DFT results

DFT-PBEsol predicts that Ge3Si3N8 (space group R-3m) (ε_[0001] = -1.2%, uniaxial) has a strain energy per atom of 2.648 meV/atom and a stress along the uniaxial loading direction (positive for tension) of -7.560 GPa.
DFT-r2SCAN predicts that MoZrLi2O4 (space group P-6m2) (remark: doubtful: it includes the strain energy of another functional's geometry) has a ΔE_f of -2.28 eV per atom.
RPBE predicts that a two-dimensional structure of Ti2SSe3 (constrained to the Sn2SSe3 lattice) has a calculated minimum direct energy gap of 0.552 eV.
DFT-r2SCAN gives a two-dimensional structure of WReS3Se an electronic DOS in a window of about ±0.2 eV centered on the Fermi energy of 0.428 states/eV per atom.
HSE06@PBE gives Sn2RbCsBr6 (space group P4/mmm) (biaxially strained by +3% in the (100) plane) a calculated band gap E_g of 1.15 eV.
DFT-r2SCAN predicts that AlGa4AsPSb3 (space group P1) (P1 atomic arrangement with 80% mixed pairs) has a calculated band gap E_g of 0.83 eV.
DFT-PBE gives a sheet of Hf4PtS8TeSe (+1.5% biaxial strain in its plane) a calculated minimum direct energy gap of 0.365 eV.
PET-OMat-S (machine-learned potential) gives Mg8SSe4Te3 (space group P3m1) an average volume per atom of 29.1 Å³/atom.
DFT-PBEsol predicts that B5NP4 (space group Cm) (-3% strain along the [010] axis, no transverse cell relaxation) has a calculated minimum direct energy gap of 0.902 eV.
PBE+D3(BJ) gives CuAu-ordered GaAlAs2 (space group P-4m2) (-1.5% uniaxial strain along [100]) an average electron effective mass of 0.15 m0.
DFT-PBEsol gives NiCo3Mn (space group R3m) (under 6 GPa pressure) an electronic DOS in a window of about ±0.2 eV centered on the Fermi energy of 1.321 states/eV per atom, a spin polarization around the Fermi energy of -22.29 % and a maximum spin magnetic moment on a single atom of 1.528 Bohr magnetons.
DFT-PBE gives La2Si3N4O3 (space group P-421m) a cell parameter a of 7.828 Å, a c lattice constant of 5.166 Å, a density of 4.890 g/cc and a mean nearest-neighbour distance of 1.827 Å. Experiment gives La2Si3N4O3 (P-421m) a = 7.89, c = 5.11 Å.
AM05 gives SnGaCu (space group I4mm) a calculated band gap E_g of 0.00 eV.
DFT (LDA) gives GeSn2N4 (space group P21/m) (ε_[001] = +1.5%, uniaxial) a calculated minimum direct energy gap of 0.472 eV.
PET-OMAD-S (machine-learned potential) gives tetragonal lead titanate (remark: doubtful: it relaxed to a cell whose proportions differ from the given one's by over 8%) an average volume per atom of 12.6 Å³/atom. As measured, it has a volume of 12.63 Å³/atom (diffraction).
GLLB-SC predicts that CaZn3O4 (space group I-42m) has a reciprocal of the direction-averaged inverse hole effective mass of 1.486 m0.